C4H4Li2O6 (P21/c): calculated and measured properties

Volume: experiment: 9.07 Å³/atom (120 K, diffraction) | calculated: r2SCAN+rVV10 8.78 Å³/atom